DFT results

GaTaO4 (Cmmm); LDA; volume 10.7 Å³/atom
open-framework silicon (Si24); EDIP (force field); volume 22.3 Å³/atom; vs expt.: Si (Fd-3m): volume = 20.02 Å³/atom (diffraction)
orthorhombic Pb₂CdS₃ (Immm, orthorhombic); HSE06; volume 24.5 Å³/atom
orthorhombic SrPdGe₃ (Fmm2, orthorhombic); SCAN+rVV10; volume 20.1 Å³/atom